First-principles data

CaO by r²SCAN+D3 → longitudinal sound velocity 8.26 km s⁻¹, speed of sound (shear) 4.97 km s⁻¹, Debye temperature 685 K [expt.: longitudinal speed of sound = 8.12 km/s (rock salt, polycrystal), transverse speed of sound = 4.92 km/s (298 K), Debye temperature = 670 K (298 K, from elastic constants)]
B6P in R-3m, rhombohedral by r²SCAN → longitudinal sound velocity 13.5 km s⁻¹, speed of sound (shear) 8.83 km s⁻¹, Debye temperature 1400 K [expt.: Debye temperature = 1160 K (boron carbide type, from elastic constants, sound velocities)]
rock-salt RbBr in Fm-3m by r²SCAN+D3 → longitudinal sound velocity 2.72 km s⁻¹, speed of sound (shear) 1.47 km s⁻¹, Debye temperature 133 K [expt.: longitudinal speed of sound = 2.587 km/s (NaCl structure, polycrystal, derived from elastic constants and density, VRH average), transverse speed of sound = 1.387 km/s (rock salt, single crystal, 295 K, Hill average of single-crystal constants, ultrasonic pulse), Debye temperature = 132 K (calorimetric, from heat capacity at T near half the Debye temperature)]
Pt in Fm-3m by optB88-vdW → longitudinal sound velocity 3.87 km s⁻¹, speed of sound (shear) 1.51 km s⁻¹, Debye temperature 203 K [expt.: longitudinal speed of sound = 4.08 km/s (ultrasonic), transverse speed of sound = 1.67 km/s (298 K), Debye temperature = 230 K (moderate-temperature value)]